r²SCAN predicts that the point defect Bi_{Sb} in SnAg2SbTe4 (P2/m, no. 10) (substituted fraction x = 1/4) has a lattice constant a of 7.419 Å, a lattice constant b of 4.316 Å, a lattice constant c of 7.489 Å, a mean distance from the doped site to its 6 nearest neighbours of 3.134 Å and a change in volume per atom of 0.574 %.

r2SCAN+D3(BJ) predicts that the point defect Ga_{Sn} in SnZr2HfSe8 (P-3m1, no. 164) (substituted fraction x = 1/4) has a lattice constant a of 3.774 Å, a lattice constant c of 24.64 Å, a mean distance from the doped site to its 6 nearest neighbours of 2.625 Å and a change in volume per atom of -1.294 %.

r2SCAN+D3(BJ) gives the point defect Cd_{Nb} (site 3 of 3) in 4H-niobium diselenide (substituted fraction x = 1/12) a lattice constant a of 3.491 Å, a lattice constant c of 25.36 Å, a mean distance from the doped site to its 6 nearest neighbours of 2.810 Å and a change in volume per atom of 1.871 %.

r²SCAN predicts that the point defect Te_{Cd} in rock-salt cadmium oxide (substituted fraction x = 1/16) has a lattice constant a of 4.776 Å, a mean distance from the doped site to its 6 nearest neighbours of 2.250 Å and a change in volume per atom of 3.319 %.

r²SCAN gives Ge9Si5 (Cm, no. 8) a lattice constant a of 17.20 Å, a lattice constant b of 3.949 Å and a lattice constant c of 9.667 Å.

r2SCAN+rVV10 predicts that NbTlOBr4 (C2, no. 5) has a lattice constant a of 13.06 Å, a lattice constant b of 3.971 Å, a lattice constant c of 7.655 Å, a density of 5.554 g/cm³, a mean distance to the nearest neighbour of 2.439 Å and a β of the conventional cell of 107.6 °. Experiment gives it a = 13.049, b = 4.027, c = 7.706 Å (crystal structure determination, on the paper's own axes).

r²SCAN gives the point defect Fe_{Ni} (site 2 of 2) in kagome-staircase nickel orthovanadate (substituted fraction x = 1/6) a lattice constant a of 5.880 Å, a lattice constant b of 11.43 Å, a lattice constant c of 8.221 Å, a mean distance from the doped site to its 6 nearest neighbours of 2.063 Å and a change in volume per atom of 0.855 %.

r2SCAN+D3(BJ) predicts that V2W2S5Te3 (Pm, no. 6) has a lattice constant a of 5.707 Å, a lattice constant b of 3.287 Å, a lattice constant c of 13.28 Å, a density of 6.758 g/cm³, a mean distance to the nearest neighbour of 2.441 Å and a β of the conventional cell of 92.57 °.

r²SCAN gives the point defect Te_{Se} (5-fold site) in Y2CaSe4 (P2/m, no. 10) (substituted fraction x = 1/16) a lattice constant a of 7.068 Å, a lattice constant b of 4.158 Å, a lattice constant c of 7.206 Å, a mean distance from the doped site to its 5 nearest neighbours of 3.074 Å and a change in volume per atom of 1.608 %.

r²SCAN predicts that Zn5Cu2Rh (C2/m, no. 12) has a lattice constant a of 5.395 Å, a lattice constant b of 5.395 Å and a lattice constant c of 7.612 Å.

HSE gives SnPb4S4Se (Cm, no. 8) a lattice constant a of 14.04 Å, a lattice constant b of 4.223 Å, a lattice constant c of 10.43 Å, a density of 7.141 g/cm³, a mean distance to the nearest neighbour of 2.900 Å and a β of the conventional cell of 119.7 °.

r²SCAN predicts that the point defect Zn_{V} in VMgO3 (Cmcm, no. 63) (25% Zn-doped) has a lattice constant a of 5.154 Å, a lattice constant b of 10.06 Å, a lattice constant c of 5.063 Å, a mean distance from the doped site to its nearest neighbour of 1.819 Å and a change in volume per atom of -6.139 %.

HSE gives an ultrathin sheet of Ga6Te4SeS a lattice constant a of 3.976 Å, a lattice constant b of 22.93 Å and a height between the outermost atoms of 5.521 Å.

r²SCAN predicts that the point defect Nb_{Ti} (site 1 of 2) in Ti3Cu2O8 (C2/m, no. 12) (substituted fraction x = 1/6) (remark: not the ground state) has a lattice constant a of 9.674 Å, a lattice constant b of 5.864 Å, a lattice constant c of 5.142 Å, a mean distance from the doped site to its 6 nearest neighbours of 1.991 Å and a change in volume per atom of 1.917 %.

r²SCAN gives CdHg3Zn3Te7 (R3m) a lattice constant a of 4.500 Å and a lattice constant c of 77.63 Å.

HSE gives Mg2RaS3 (Immm, no. 71) a lattice constant a of 4.190 Å, a lattice constant b of 5.238 Å, a lattice constant c of 12.99 Å, a density of 4.319 g/cm³, a mean distance to the nearest neighbour of 2.629 Å and a shortest distance between two atoms of 2.471 Å.

r²SCAN predicts that SnAg2Ba5 (Fmmm, no. 69) has a lattice constant a of 12.81 Å, a lattice constant b of 12.81 Å and a lattice constant c of 16.05 Å.

GGA-PBEsol gives Sn2Ag2Mg2Sr (R-3m, no. 166) a lattice constant a of 4.684 Å and a lattice constant c of 26.05 Å.

r²SCAN gives Al4RhIr2Ti (R-3m, no. 166) (remark: not the ground state) a lattice constant a of 4.288 Å and a lattice constant c of 20.98 Å.

r²SCAN predicts that W2Nb4C5 (C2, no. 5) has a lattice constant a of 5.407 Å, a lattice constant b of 9.499 Å, a lattice constant c of 5.379 Å and a β of the conventional cell of 109.5 °.

r²SCAN gives Zn substituting for Cd (site 2 of 2) in Ba2Cd2As3 (C2/m) (1 in 12) a lattice constant a of 17.32 Å, a lattice constant b of 4.570 Å, a lattice constant c of 12.79 Å, a mean distance from the doped site to its 4 nearest neighbours of 2.660 Å and a change in volume per atom of -0.737 %.

r²SCAN predicts that the point defect Ge_{O} (site 1 of 3) in γ-trititanium pentoxide (substituted fraction x = 1/20) has a lattice constant a of 10.01 Å, a lattice constant b of 5.194 Å, a lattice constant c of 7.385 Å, a mean distance from the doped site to its 4 nearest neighbours of 2.423 Å and a change in volume per atom of 4.549 %.

r²SCAN gives the point defect C_{O} (site 2 of 2) in Nb4O5 (P42/nmc, no. 137) (substituted fraction x = 1/20) a lattice constant a of 6.653 Å, a lattice constant c of 4.849 Å, a mean distance from the doped site to its 4 nearest neighbours of 2.088 Å and a change in volume per atom of 0.547 %.

GGA-PBEsol predicts that TbAl3B4O12 (R32) has a lattice constant a of 9.316 Å and a lattice constant c of 7.221 Å. When it is measured, a = 9.299, c = 7.259 Å (100 K, diffraction).

r²SCAN gives Rb2CuTaS4 (Fddd) a lattice constant a of 5.576 Å, a lattice constant b of 13.64 Å, a lattice constant c of 24.05 Å, a density of 3.950 g/cm³, a mean distance to the nearest neighbour of 2.590 Å and a shortest distance between two atoms of 2.284 Å. When Rb2CuTaS4 (Fddd) is measured, a = 5.598 Å (single crystal, single-crystal X-ray diffraction, on the paper's own axes).

r²SCAN gives the point defect W_{Mo} in CuMoZr2 (Fm-3m, no. 225) (substituted fraction x = 1/8) a lattice constant a of 6.597 Å, a mean distance from the doped site to its 8 nearest neighbours of 2.860 Å and a change in volume per atom of 0.052 %.

r²SCAN predicts that the point defect As_{S} (next to 2 Hg and 2 Zn) in ZnHg2Cd2S5 (I-4m2, no. 119) (20% As-doped) has a lattice constant a of 4.023 Å, a lattice constant c of 30.63 Å, a mean distance from the doped site to its 4 nearest neighbours of 2.544 Å and a change in volume per atom of 1.793 %.

r²SCAN predicts that Zn2Pd5Mg (I4/mmm, no. 139) has a lattice constant a of 4.111 Å and a lattice constant c of 13.81 Å.

r2SCAN+rVV10 predicts that an ultrathin sheet of Sn2CdPbS4 (Pm, no. 6) (1 monolayer) (remark: doubtful: a label or description may not fit the structure that was computed) has a lattice constant a of 4.070 Å and a lattice constant b of 4.182 Å.

r²SCAN gives Al3Ga2N5 (C2/m, no. 12) a lattice constant a of 9.204 Å, a lattice constant b of 4.110 Å and a lattice constant c of 6.505 Å.

r²SCAN gives AlPd14Nb (P4/mmm, no. 123) a lattice constant a of 5.538 Å and a lattice constant c of 7.789 Å.

r²SCAN predicts that Al5Ti2 (P-1, no. 2) has a lattice constant a of 2.890 Å, a lattice constant b of 6.255 Å and a lattice constant c of 6.996 Å.